We ran rVV10+U on cesium hexafluoromanganate(IV) (space group Fm-3m) and found that its magnetic moment per atom is 0.33 μB/atom.
When HfZrSe2Te2 (space group P-3m1) (+3% biaxial (0001) strain at constant perpendicular cell length) is calculated with r2SCAN+D3(BJ), the DOS within ~0.2 eV of E_F is 0.185 states/eV per atom, the strain energy per atom is 16.19 meV per atom and the direction-averaged in-plane stress σ_ip (positive for tension) is 3.081 GPa.
When Mn2Fe5 (space group R-3m) (+4.5% uniaxial strain along [0001]) is calculated with GGA-PBE (remark: doubtful), the DOS within ~0.2 eV of E_F is 1.840 states/eV per atom, the strain energy per atom is 31.53 meV per atom and the uniaxial stress (+ tensile, − compressive) is 20.63 GPa.
We ran rev-vdW-DF2 on cubic zirconium nitride and found that its DOS within ~0.2 eV of E_F is 0.335 states/eV per atom and its average electron speed at the Fermi level is 10.14 10⁵ m/s.
When BaNi2P2O8 (space group R-3) is calculated with GGA-PBEsol, the maximum site-projected spin moment is 1.559 μ_B. When BaNi2P2O8 (R-3) is measured, the ordered moment is 2 μB (for Ni, 4.2 K, neutron diffraction).
We ran GGA-PBE on PdAuSn2 (space group P-3m1) (-1% uniaxial strain parallel to [0001]) and found that its volume per atom is 21.9 Å3/atom.
We ran PBE+D3(BJ) on WMo3S8 (space group P-6m2) and found that its conduction-band effective mass is 0.59 m₀.
When gallium antimonide (space group I-4m2) is calculated with PW91 (remark: doubtful: it includes the strain energy of another functional's geometry), the ΔE relative to the WZ phase is 185.6 meV per atom.
We ran LDA on hafnium tetrabromide (space group P-43m) and found that its volume per atom is 32.9 Å3/atom.
We ran LDA on Sc6TeSe5 (space group P3m1) (remark: doubtful: it includes the strain energy of another functional's geometry) and found that its enthalpy of formation is -1.49 eV/atom.
We ran GFN1-xTB (tight binding) on moissanite-6H (silicon carbide) and found that its v_L (polycrystal) is 11.43 km s⁻¹, its polycrystalline shear wave velocity is 6.783 km s⁻¹ and its elastic Debye temperature θ_D is 996.9 K. Measurements on SiC (P63mc) find a longitudinal speed of sound of 13300 m/s (6H, 300 K, ultrasonic resonance) and a Debye temperature of 1200 K (6H, 300 K). Measurements on SiC (phase not stated) find a transverse speed of sound of 7750 m/s, or 7.75 km/s (ceramic, ultrasonic pulse-echo).
We ran rev-vdW-DF2 on Pt6GeSi2 (space group P-6) and found that its theoretical energy gap is 0.00 eV.
We ran PET-OMAD-S (machine-learned potential) on NaSi2N3 (space group Cmc21) (+1.12% shear strain between [100] and [001]) and found that its strain energy per atom is 0.334 meV per atom and its shear stress component is 0.919 GPa.
We ran GGA-PBE on cubic perovskite calcium titanate (under 1.5 GPa) and found that its volume per atom is 11.6 Å3/atom. Measurements on CaTiO3 (Pnma) at ambient pressure find a volume of 11.18 Å³/atom (diffraction).
When magnesite (magnesium carbonate) (space group R-3c) (+3% biaxial (0001) strain at constant perpendicular cell length) is calculated with GGA-PBE, the strain energy per atom is 14.52 meV per atom and the direction-averaged in-plane stress σ_ip (positive for tension) is 8.028 GPa.
When Cd2HfSnO6 (space group P4/m) is calculated with GGA-PBEsol, the conduction-band effective mass is 0.22 m₀.
When GeSiO4 (space group C2) (+2.4% biaxial (001) strain at constant perpendicular cell length) is calculated with GLLB-SC (remark: doubtful), the hole conductivity effective mass (directional harmonic mean) is 4.618 m₀.
We ran PET-MAD-S 1.6 (machine-learned potential) on Ge2ZrSnO6 (space group R3m) (at 3 GPa) and found that its volume per atom is 13.7 Å3/atom.
We ran HSE06+D3(BJ) on an atomically thin sheet of Sn3GeSSe7 (+2% in-plane biaxial strain) and found that its theoretical direct band gap is 1.329 eV.
When ZnSnPAs (space group Pmm2) (+1% uniaxial strain parallel to [010]) is calculated with rev-vdW-DF2, the volume per atom is 25.0 Å3/atom.
When zinc tin antimonide (space group I-42d) is calculated with GGA-PBEsol, the lattice parameter along the a axis is 6.277 angstrom, the c-axis length is 12.62 angstrom, the D_calc is 5.712 g/cm³, the mean nearest-neighbour (NN) spacing is 2.676 angstrom, the shortest center-to-vertex distance in the Zn coordination polyhedron is 2.625 angstrom and the first-shell Zn bond distance (max.) is 2.625 angstrom. In experiments on it, a = 6.284, c = 12.556 Å (295 K, powder XRD) and the density is 5.752 g/cm³ (chalcopyrite, X-ray).
When InGaNAs (space group P3m1) is calculated with PET-MAD-S 1.6 (machine-learned potential) (remark: without LO-TO splitting), the highest optical phonon frequency at Γ is 504 cm-1.
We ran GGA-PBEsol on LiZnN (space group F-43m) (-0.8% biaxial strain in the (110) plane) and found that its D_calc is 5.055 g/cm³, its mean nearest-neighbour (NN) spacing is 2.087 angstrom, its shortest center-to-vertex distance in the N coordination polyhedron is 2.086 angstrom, its first-shell N bond distance (max.) is 2.106 angstrom and its relative change in the (110) interplanar spacing is 0.446 %. As measured, unstrained LiZnN (antifluorite type, F-43m) has a density of 4.61 g/cm³.
We ran GGA-PBEsol on CoPdCu (space group P-3m1) (-0.75% biaxial strain parallel to (0001)) and found that its volume per atom is 12.2 Å3/atom.
We ran PET-OMat-S (machine-learned potential) on rhombohedral vanadium sesquioxide (-2% uniaxial strain parallel to [1-100]) and found that its volume per atom is 10.7 Å3/atom. As measured, unstrained V2O3 (R-3c) has a volume of 9.91 Å³/atom (diffraction).
When strontium bromide (space group Fm-3m) (in the unit cell of SrCl2) is calculated with r²SCAN, the Poisson's ratio (Hill) is 0.386, the v_L (polycrystal) is 4.174 km s⁻¹, the polycrystalline shear wave velocity is 1.796 km s⁻¹ and the elastic Debye temperature θ_D is 197.7 K.
When Hf2ZrC3 (space group P-3m1) (on the lattice of Hf2TiC3) is calculated with GGA-PBEsol, the ρλ figure of merit for c-axis transport is 26.66 10⁻¹⁶ Ω m².
When Ge2SnSiO8 (space group Immm) (-2.4% biaxial (010) strain at constant perpendicular cell length) is calculated with GGA-PBEsol, the conduction-band effective mass is 0.30 m₀.
We ran GGA-PBE on MoNiP (space group P-62m) and found that its DOS within ~0.2 eV of E_F is 0.750 states/eV per atom.
When Ag3CuNi2Sn2 (space group Pm) (uniaxial [001] strain of +2%, laterally clamped) is calculated with r²SCAN (remark: doubtful: the average over energy may be far from the value at the Fermi level itself, and can even change the other way), the DOS within ~0.2 eV of E_F is 0.428 states/eV per atom.
When sodium orthoantimonate (space group P-43n) (+2% biaxial (111) strain at constant perpendicular cell length) is calculated with GGA-PBEsol, the hole conductivity effective mass (directional harmonic mean) is 3.296 m₀, the strain energy per atom is 2.835 meV per atom and the direction-averaged in-plane stress σ_ip (positive for tension) is 1.690 GPa.
When Al8P2As3Sb3 (space group P3m1) (+2.4% uniaxial strain parallel to [0001]) is calculated with GGA-PBE, the strain energy per atom is 5.248 meV per atom and the uniaxial stress (+ tensile, − compressive) is 2.808 GPa.